Computed values

| formula | space group | method | result | experiment |
|---|---|---|---|---|
| Na3VSi4O11·H2O | P-1, No. 2 | r²SCAN+U shifted to the HSE06 gap | RI at 589 nm (37° from the c axis) 1.56; n(589 nm) at 41° from the b axis 1.58; n(589 nm) at 49° from the b axis 1.59 | - |
| TiFrBr3 | C2/m, No. 12 | r²SCAN+U+rVV10 shifted to the HSE06 gap | real part of the refractive index at 589 nm with the electric field 11° off the a axis 1.90; n(589 nm) at 11° from the b axis 1.91; RI at 589 nm (3° from the c axis) 2.09 | - |
| C12H13N3O2S | P-1, No. 2 | r²SCAN+rVV10 shifted to the HSE06 gap | n(589 nm) at 36° from the b axis 1.65; RI at 589 nm (18° from the c axis) 1.85; real part of the refractive index at 589 nm with the electric field 52° off the a axis 2.04 | - |
| calcium gallate | Pna21, No. 33 | r²SCAN shifted to the HSE06 gap | refractive index at 589 nm for light polarized along a 1.80; n_b(589 nm) 1.77; index of refraction for c-polarized light (589 nm) 1.80 | CaGa2O4 (phase not stated): refractive index = 1.751 (at 589 nm, least principal value), refractive index = 1.778 (at 589 nm, greatest principal value) |
| SrBe2AsP | I4mm | r²SCAN shifted to the HSE06 gap | n_o(589 nm) 3.07; index of refraction for c-polarized light (589 nm) 3.38 | - |
| C9H10N2 | P21, No. 4 | r²SCAN+rVV10 shifted to the HSE06 gap | n_b(589 nm) 1.70; real part of the refractive index at 589 nm with the electric field 7° off the a axis 1.78; n (λ = 589 nm, E nearly ⊥ ab) 1.84 | - |
| BiSiF7 | P21, No. 4 | r²SCAN shifted to the HSE06 gap+SOC | n_b(589 nm) 1.58; real part of the refractive index at 589 nm with the electric field 34° off the a axis 1.59; RI at 589 nm (45° from the c axis) 1.60 | - |
| VMgP2O7 | C2, No. 5 | r²SCAN+U shifted to the HSE06 gap | real part of the refractive index at 589 nm with the electric field 35° off the a axis 1.68; RI at 589 nm (47° from the c axis) 1.69; n_b(589 nm) 1.70 | - |
| Ag2CaS2 | P-3m1, No. 164 | r²SCAN shifted to the HSE06 gap | n_o(589 nm) 2.67; index of refraction for c-polarized light (589 nm) 2.97 | - |
| BaNd2PdO5 | P4/mbm | r²SCAN shifted to the HSE06 gap | n_o(589 nm) 2.19; index of refraction for c-polarized light (589 nm) 2.26 | - |
| NaAcRuH6 | P3m1 | r²SCAN shifted to the HSE06 gap | n_o(589 nm) 2.38; index of refraction for c-polarized light (589 nm) 2.27 | - |
| Na3WN3 | Cc | r²SCAN shifted to the HSE06 gap | RI at 589 nm (8° from the c axis) 2.23; n_b(589 nm) 2.26; RI at 589 nm (almost normal to the bc plane) 2.27 | - |
| rhombohedral aluminum carbide | - | r²SCAN shifted to the HSE06 gap | n_o(589 nm) 2.66; index of refraction for c-polarized light (589 nm) 2.88 | refractive index = 2.7 (hexagonal, at 589 nm, in the basal plane), refractive index = 2.75 (at 589 nm, along c, 293 K) |
| lisiguangite (PtCuBiS3) | - | r²SCAN shifted to the HSE06 gap | refractive index at 589 nm for light polarized along a 4.41; n_b(589 nm) 4.26; index of refraction for c-polarized light (589 nm) 4.54 | - |
| C12H16BrNO3 | P-1, No. 2 | r²SCAN+rVV10 shifted to the HSE06 gap | RI at 589 nm (22° from the c axis) 1.59; real part of the refractive index at 589 nm with the electric field 33° off the a axis 1.68; real part of the refractive index at 589 nm with the electric field 59° off the a axis 1.84 | - |
| Al5C3N | P63mc, No. 186 | r²SCAN shifted to the HSE06 gap | n_o(589 nm) 2.53; index of refraction for c-polarized light (589 nm) 2.71 | - |
| arsenic trichloride | P212121, No. 19 | r²SCAN+rVV10 shifted to the HSE06 gap | refractive index at 589 nm for light polarized along a 1.84; n_b(589 nm) 1.99; index of refraction for c-polarized light (589 nm) 1.99 | - |
| Cu2Ba2TeSeF2 | P4mm, No. 99 | r²SCAN shifted to the HSE06 gap | n_o(589 nm) 2.64; index of refraction for c-polarized light (589 nm) 2.40 | - |
| LiMg2NpO6 | R3 | r²SCAN shifted to the HSE06 gap+SOC | n_o(589 nm) 2.15; index of refraction for c-polarized light (589 nm) 2.10 | - |
| Fe3Si2O8 | P21/c | r²SCAN+U shifted to the HSE06 gap | n_b(589 nm) 2.02; RI at 589 nm (almost normal to the bc plane) 2.03; RI at 589 nm (7° from the c axis) 2.05 | - |
| BiLa3S6 | Cmc21, No. 36 | r²SCAN+rVV10 shifted to the HSE06 gap | refractive index at 589 nm for light polarized along a 2.70; n_b(589 nm) 2.90; index of refraction for c-polarized light (589 nm) 2.98 | - |
| rokühnite (FeCl2·2H2O) | - | r²SCAN+U+rVV10 shifted to the HSE06 gap | n_b(589 nm) 1.70; real part of the refractive index at 589 nm with the electric field 38° off the a axis 1.70; RI at 589 nm (46° from the c axis) 1.79 | refractive index = 1.633 (at 589 nm, middle principal value, optical data) |
| BaSi2O2N2 | Pbcn, No. 60 | r²SCAN shifted to the HSE06 gap | refractive index at 589 nm for light polarized along a 1.87; n_b(589 nm) 1.87; index of refraction for c-polarized light (589 nm) 1.90 | - |
| USrTl2Se4 | P2/m, No. 10 | r²SCAN+rVV10 shifted to the HSE06 gap | real part of the refractive index at 589 nm with the electric field 42° off the a axis 2.64; n_b(589 nm) 2.78; RI at 589 nm (24° from the c axis) 2.79 | - |